compound	space group	case	lab value	theory	remark	result
SnGe2SeTe2	P3m1, no. 156	(11-20) surface, t_film = 4.2 Å	-	PBE	-	average nearest-neighbor distance ⟨dNN⟩ 2.734 Å; separation of the film's two opposite outermost atomic planes 2.169 Å; shortest interatomic distance 2.601 Å
Al5InN6	C2/m	-	-	PET-OMAD-S (machine-learned potential)	-	formation energy -1.03 eV/atom
In5AlN6	P31m, no. 157	-	-	PBEsol	-	mass per unit volume 6.538 g/cm^3; average nearest-neighbor distance ⟨dNN⟩ 2.042 Å; lattice constant a 5.994 Å; unit-cell parameter c 5.592 Å; Al–neighbour distance averaged over the 4 closest atoms 1.913 Å; In–neighbour distance averaged over the 4 closest atoms 2.157 Å
W3MoO12	Im-3m, no. 229	-	-	PBE	-	bulk modulus 227 GPa
Fe3Co	P4/mmm, no. 123	(110) surface, t_film = 7.9 Å	-	PBEsol	-	DOS within ~0.2 eV of EF 0.806 states/eV per atom; near-EF spin polarization -38.51 %; max. atomic spin moment ms 2.697 Bohr magnetons
rock-salt aluminum arsenide	-	-	AlAs (phase not stated): density = 3760 kg/m³ (4 K)	PBEsol	-	lattice constant a 5.252 Å; mass per unit volume 4.672 g/cm^3; average nearest-neighbor distance ⟨dNN⟩ 2.626 Å; shortest interatomic distance 2.626 Å
cesium strontium iodide	P1, no. 1	-	-	PET-OMat-S+D3(BJ) (machine-learned potential)	doubtful	maximum phonon frequency at Γ (simulation cell) 145.9 cm⁻¹
Al2CuAg2	Immm, no. 71	-	-	PBE	-	lattice constant a 2.981 Å; b 3.924 Å; unit-cell parameter c 13.59 Å
InN	F-43m	(110) surface, 3.6 Å film	bulk InN (zincblende, F-43m): band gap = 0.61 eV (direct)	HSEsol	-	theoretical smallest direct gap 2.019 eV
TaTiGe2Si2	F222, no. 22	-	-	PET-OMat-S (machine-learned potential)	-	lowest q = 0 optical phonon frequency ν_opt (minus sign if imaginary) 111.4 cm⁻¹
CoMnLi2P2	P-4m2, no. 115	-	-	r2SCAN	doubtful	DOS within ~0.4 eV of EF 0.490 states/eV per atom
MgLi2	Cmcm, no. 63	(100) surface, t_film = 12.2 Å	-	PBEsol	doubtful: it includes the strain energy of another functional's geometry	E_surf 0.64 J/m^2
CdCs2Cl2F2	I4/mmm, no. 139	-	-	PBE	-	mass per unit volume 3.778 g/cm^3; average nearest-neighbor distance ⟨dNN⟩ 2.521 Å; lattice constant a 5.426 Å; unit-cell parameter c 14.54 Å; mean nearest-neighbour distance of Cl 2.713 Å; mean nearest-neighbour distance of F 2.190 Å
δ-tungsten mononitride	P-6m2, no. 187	(11-20) surface, t_film = 5.7 Å	WN (phase not stated): work function = 5 eV (capacitor top electrode material)	PBE	-	electron work function 4.42 eV
MoWTaAs3	Pm, no. 6	-	-	SevenNet-l3i5 (machine-learned potential)	-	cell volume per atom 16.9 Å³/atom
VRuO4	Cmmm, no. 65	(100) surface, t_film = 6.5 Å	-	PBEsol	-	average nearest-neighbor distance ⟨dNN⟩ 1.853 Å; separation of the film's two opposite outermost atomic planes 5.817 Å; shortest interatomic distance 1.771 Å
orthorhombic platinum silicide	Pnma, no. 62	-	formation enthalpy = -120 kJ/mol (298.15 K)	PBE	doubtful: it includes the strain energy of another functional's geometry	formation energy -0.66 eV/atom
Li2ZrTeO6	R3	Nb substituting for Te, 1 in 4	-	PBE	-	total magnetic moment per cell 0.999 Bohr magnetons; max. atomic spin moment ms 0.131 Bohr magnetons
InGaBAs3	P3m1	(11-20) surface, 3.9 Å film	-	PBEsol	-	E_surf 0.33 J/m^2
PtZrSn2S8	-	two-dimensional (2D) nanosheet	-	HSE06	doubtful: it includes the strain energy of another functional's geometry	mixing energy relative to isostructural SnPtS4 and SnZrS4 sheets 29.22 meV/atom
Al3Sc2YN6	Cm, no. 8	neutral point defect V_Al (6-fold site), 24-atom simulation cell	-	HSE06	doubtful	theoretical widest gap in the density of states around EF 1.410 eV
Ti4Zr2TaHfSi8	Cm, no. 8	-	-	PBEsol	-	cell volume per atom 15.5 Å³/atom
Ga2Al2P3Sb	R3m	-	-	PBE	-	theoretical energy gap between occupied and unoccupied states 0.087 eV
Mo2Nb	P-3m1, no. 164	-	-	PBEsol	-	DOS within ~0.4 eV of EF 0.552 states/eV per atom; Voigt–Reuss–Hill shear modulus 104.5 GPa; Hill-averaged Young's modulus 275.0 GPa; elastic constant C11 386.5 GPa; elastic constant C12 173.1 GPa; elastic constant C13 194.3 GPa
Ni2AuAg	C2/m	-	-	PET-OMat-S (machine-learned potential)	-	formation energy 0.21 eV/atom
ZrHfSr2O6	I4/m, no. 87	-	-	PBEsol	-	cell volume per atom 13.6 Å³/atom
ZrHfO4	P-4m2	neutral Hf-on-Zr antisite, under +1% of biaxial strain in the (001) plane, 24-atom cell, from the pure elements	-	AM05	doubtful: it includes the strain energy of another functional's geometry	defect formation enthalpy ΔHf -0.19 eV
3R graphite (carbon)	-	two-dimensional (2D) nanosheet, 3-layer slab	-	rev-vdW-DF2	-	average nearest-neighbor distance ⟨dNN⟩ 1.423 Å; separation of the outermost nuclei along the surface normal 6.691 Å; average interlayer distance d 3.345 Å
HfFe2ZnO6	R3, no. 146	neutral point defect V_O (site 2 of 2), 40-site supercell, all Δμ = 0 relative to the elemental phases	-	PBE	-	defect formation enthalpy ΔHf 4.03 eV
Mn3Ir	P63/mmc	(10-10) surface, 13.4 Å film	bulk Mn3Ir (L12 (AuCu3 type), Pm-3m): band gap = 0 eV (metallic, no gap)	WC	doubtful	theoretical energy gap 0.00 eV
Al3GaAs3Sb	Cm, no. 8	(010) surface, t_film = 8.1 Å	-	PBE0@PBE	-	valence band maximum below the vacuum level 5.82 eV
iron carbide	Pnma, no. 62	point defect B_C, 25% B doping	-	optB88-vdW	-	DOS within ~0.4 eV of EF 0.959 states/eV per atom; near-EF spin polarization -5.71 %; total magnetic moment per cell 20.11 Bohr magnetons; max. atomic spin moment ms 1.973 Bohr magnetons